With PBEsol, we obtain for Fe substituting for Nb in rock-salt NbC in Fm-3m (1 in 27) a density of states within about 0.4 eV of the Fermi level of 0.386 states/eV per atom and a spin polarisation near the Fermi level of -3.66 %.

With r2SCAN, we obtain for cubic MgScIrNi in F-43m a lattice constant a of 6.243 Å, a density of 8.741 g/cm³, a mean distance to the nearest neighbour of 2.703 Å and a shortest distance between two atoms of 2.703 Å.

Calculations on a neutral C vacancy (site 1 of 3) in Ti5Nb3C4 in Cm (24-atom cell, from the pure elements) with PET-OMAD-S (machine-learned potential) yield a formation energy of 2.89 eV.

Calculations on Pt substituting for Cu in chalcopyrite CuGaSe2 in I-42d (10% Pt) with HSE03 yield a calculated widest gap near the Fermi level of 0.784 eV, a calculated gap between filled and empty levels of 0.784 eV, a net spin moment of the cell of 1 μB and a largest spin moment on one atom of 0.499 μB. When undoped CuGaSe2 (chalcopyrite, I-42d) is measured, the band gap is 1.68 eV.

Calculations on the (11-20) facet of hexagonal YHfPt₄Ga₂ in P-6m2 (10.7 Å thin film) with r2SCAN+SOC yield a calculated band gap of 0.00 eV.

With HSE06, we obtain for cubic Mg₃ZnS₄ in P-43m a calculated widest gap near the Fermi level of 4.076 eV and a calculated gap between filled and empty levels of 4.076 eV.

With MS1, we obtain for Mn replacing Mg (next to 4 In and 8 Mg) in tetragonal Mg₆InAl in P4/mmm (substitution level 1/24) (remark: doubtful: it includes the strain energy of another functional's geometry) a substitution energy of 0.44 eV.

Calculations on orthorhombic Co₂Ge in Pnma with PBEsol yield a density of 9.517 g/cm³, a mean distance to the nearest neighbour of 2.342 Å, a lattice constant a of 4.949 Å, a lattice constant b of 3.769 Å, a lattice constant c of 7.129 Å and a mean distance from Ge to its 10 nearest neighbours of 2.439 Å. Experiment gives it a = 5.02, b = 3.82, c = 7.26 Å (orthorhombic Co2Si-type, XRD, on the paper's own axes). Experiment gives Co2Ge (hexagonal, P63/mmc) a density of 8.91 g/cm³.

Calculations on B3PAsSb in Cm with GLLB-SC yield an electron effective mass of 0.30 m_e.

Calculations on Pb substituting for Ag in YAgAl4Ge2 in R-3m (1 in 4) with HSE06 yield a substitution energy of 2.48 eV.

Calculations on monoclinic Sr₂ZnNBi in P2₁/m with SCAN+rVV10 (remark: doubtful: it includes the strain energy of another functional's geometry) yield a formation energy of -0.84 eV/atom.

Calculations on Cd replacing Ga in orthorhombic RuPdGaAl in Pmmm (substitution level 1/8) with r2SCAN yield a density of states within about 0.4 eV of the Fermi level of 0.256 states/eV per atom.

With HSE06, we obtain for Rh replacing Co in cubic Mn₂CoAl in F-43m (substitution level 1/8) (remark: doubtful: the moment doesn't fit the electron count, so bands are partly filled on this k-mesh) a calculated gap between filled and empty levels of 0.000 eV, a net spin moment of the cell of 64.75 μB and a largest spin moment on one atom of 3.801 μB.

Calculations on trigonal MgAuP in P3m1 with HSE06 yield a calculated band gap of 0.00 eV.

With PBEsol, we obtain for Sb replacing Bi (site 1 of 2) in orthorhombic Ba₂Bi₂O₇ in Imma (substitution level 1/8) a substitution energy of -2.04 eV.

Calculations on the (010) surface of CdHgZn2Te4 in Cm (4.4 Å film) with PET-OMat-S (machine-learned potential) yield a surface energy of 0.12 J/m2.